compound, symmetry, case, functional, remark, result, experimental value
VNaCl3, "P6_3/mmc, #194", -, WC, not the ground state, maximum site-projected spin moment 2.396 μ_B, -
HfY2LaO, "P4/mmm, #123", -, DFT-r2SCAN, -, bulk resistivity at room temperature 67.6 μΩ-cm, -
InAl4As4Sb, R3m, -, DFT-PBEsol, -, theoretical energy band gap 0.52 eV, -
HfLu2MgO6, "R-3, #148", -, DFT-PBEsol, -, bulk elastic modulus 116 GPa, -
TaCrC, P3m1, -, AM05, -, theoretical energy band gap 0.00 eV, -
Si7C, "Pmm2, #25", -2.4% uniaxial strain along [010], GFN1-xTB (tight binding), -, atomic volume 18.6 Å3/atom, -
AgLaBaS3, "Cmcm, #63", -, DFT-HSE06, -, maximum first-shell bond length around sulfur 3.138 Å, -
GaHf4C2Se, "P-6m2, #187", -, DFT-PBEsol, without LO-TO splitting, highest Γ-point phonon frequency 602 cm-1, -
Sn2Mo2LaC, "P4/mmm, #123", -, PET-OMAD-S (machine-learned potential), -, bulk elastic modulus 131 GPa, -
Rh2HfLa, "P4/mmm, #123", -, HISS, -, mean density of states in a window of roughly ±0.2 eV centred on EF 0.594 states/eV per atom; Fermi-surface average of vF 4.124 10⁵ m/s; Voigt–Reuss–Hill shear modulus 29.94 GPa; Young's modulus E in the Hill approximation 83.58 GPa; c11 163.2 GPa; c12 119.4 GPa, -
AlTa3C2 MAX phase, -, at 8 GPa, DFT-PBEsol, -, atomic volume 12.6 Å3/atom, "AlTa3C2 (P63/mmc) at ambient pressure: volume = 13.32 Å³/atom (293 K, diffraction)"
rock-salt ZrN, -, -1.2% uniaxial strain along [001], DFT (LDA), -, atomic volume 11.5 Å3/atom, unstrained ZrN (Fm-3m): volume = 11.99 Å³/atom (diffraction)